First-principles data

We ran HISS on Xe (space group Im-3m) (at 4 GPa) (remark: doubtful: it includes the strain energy of another functional's geometry) and found that its ΔH relative to FCC is 24.46 meV atom⁻¹.

We ran DFT-HSE06 on Co4PtPd2Ni3 (space group P4mm, no. 99) (at 15 GPa) (remark: doubtful: the run may have ended in a false, metastable or unconverged electronic or spin state) and found that its magnetic moment is 1.08 Bohr magnetons per atom.

When Cu2CrBr6 (space group R3) (on the lattice of Cu2CrCl6) is calculated with rev-vdW-DF2, the average distance from each atom to its closest neighbor is 2.484 Å and the average Br-site bond length (2 nearest neighbors) is 2.502 Å.

We ran DFT-PBE on K2CoAs2 (space group Cmcm, no. 63) and found that its volume per atom is 27.4 Å^3/atom.

We ran DFT-PBEsol on Pd5PbAs (space group P4/mmm, no. 123) and found that its reflectance (589 nm) is 63.18 %, its real part of the complex refractive index at 589 nm is 2.600, its Im(ñ) at 589 nm is 3.910, its real part of the complex refractive index at 193 nm is 1.498 and its Im(ñ) at 193 nm is 1.781.

When Mo6SnPb (space group Pm-3, no. 200) is calculated with DFT-r2SCAN, the theoretical energy gap is 0.00 eV.

When LaCu2BiO2Te2 (space group Cm, no. 8) is calculated with DFT-r2SCAN, the formation energy per atom is -1.37 eV/atom.

We ran r2SCAN+D3(BJ) on CBr2Se4 (space group Pna21, no. 33) (at 0.5 GPa) and found that its unit-cell parameter a is 20.70 Å, its unit-cell edge length b is 4.080 Å, its unit-cell edge length c is 8.626 Å, its theoretical density is 4.446 g cm⁻³, its average distance from each atom to its closest neighbor is 2.125 Å and its shortest C nearest-neighbour distance is 1.835 Å. Experiment gives CBr2Se4 (Pna21) a = 21.169, b = 4.176, c = 8.496 Å (diffraction, on the paper's own axes).

We ran DFT-PBEsol on LiCaH3 (space group Pm-3m, no. 221) (remark: without LO-TO splitting) and found that its ω_max(Γ) is 1261 1/cm.

When CoCu (space group P-3m1, no. 164) (at 15 GPa) is calculated with PBEsol+DMFT, the largest screened d-shell local moment in the paramagnetic phase is 0.605 Bohr magnetons, the largest instantaneous d-electron local moment is 1.549 Bohr magnetons and the effective mass enhancement is 1.846.

When ordered In0.375Ga0.625Se0.625S0.375 (space group P3m1, no. 156) (at 0.5 GPa) is calculated with HSE06+D3, the theoretical energy gap is 1.70 eV.

We ran PET-OMat-S+D3(BJ) (machine-learned potential) on ordered Hf0.6Zr0.4S0.2Se1.8 (space group P3m1, no. 156) and found that its formation energy per atom is -1.38 eV/atom.

When RbMgCuTe2 (space group I-4m2, no. 119) (+2% uniaxial strain along [110]) is calculated with DFT-r2SCAN (remark: doubtful), the hole conductivity effective mass (directional harmonic mean) is 0.687 mₑ.

When YTiF6 (space group Fm-3m) (+1% biaxial strain in the (110) plane, other dimensions held) is calculated with WC, the magnetic moment is 0.12 Bohr magnetons per atom.

We ran DFT-HSE06 on cooperite (PtS) and found that its theoretical energy gap is 1.66 eV. In the lab, PtS (P42/mmc) shows a band gap of 0.64 eV (thermal gap).

When ordered Zr0.5Ti0.5S2 (space group P2/m, no. 10) (+1.5% biaxial strain in the (100) plane) is calculated with r2SCAN+D3(BJ), the ΔE vs. the undeformed cell is 4.730 meV atom⁻¹ and the ⟨σ_∥⟩ (tension positive) is 2.506 GPa.

We ran DFT-PBEsol on Mn2NiZnC (space group P4/mmm, no. 123) (spins parallel) and found that its unit-cell parameter a is 3.782 Å, its unit-cell edge length c is 3.760 Å, its theoretical density is 7.596 g cm⁻³ and its average distance from each atom to its closest neighbor is 2.042 Å.

We ran HSE06+D3 on HfZrTiSe6 (space group Cm, no. 8) (+2% uniaxial strain along [100]) and found that its theoretical energy gap is 0.75 eV.

When K4Cd4As2BiSb (space group I4mm, no. 107) (-2.4% biaxial strain in the (110) plane) is calculated with DFT-PBEsol, the theoretical energy gap is 0.00 eV.

When CrIr2Ni (space group I-4m2, no. 119) is calculated with SevenNet-l3i5 (machine-learned potential), the formation energy per atom is -0.13 eV/atom.

We ran PET-OMat-S (machine-learned potential) on ZnPt4Ni2Pd2 (space group Imm2) and found that its volume per atom is 14.3 Å^3/atom.

We ran v2-sregTM on Co7Al (space group Fm-3m) (+0.8% biaxial strain in the (001) plane) and found that its theoretical energy gap is 0.00 eV.

When TaNb6Co6 (space group R-3m) is calculated with vdW-DF-cx (remark: doubtful: it includes the strain energy of another functional's geometry), the formation energy per atom is -0.24 eV/atom.

When ScTiCu4 (space group P4/mmm, no. 123) is calculated with SOGGA, the magnetic moment is 0.05 Bohr magnetons per atom.